At the DFT-PBE level, wurtzite GaN shows a volume of 11.9 Å³ per atom. When GaN (P63mc) is measured, the volume is 11.52 Å³/atom (diffraction).

At the DFT (LDA) level, Ba2PCl (R-3m) (+1.5% uniaxial strain along [1-100]) shows a wavenumber of the lowest-lying optical phonon at the Brillouin zone centre (negative if imaginary) of 76.65 cm^-1.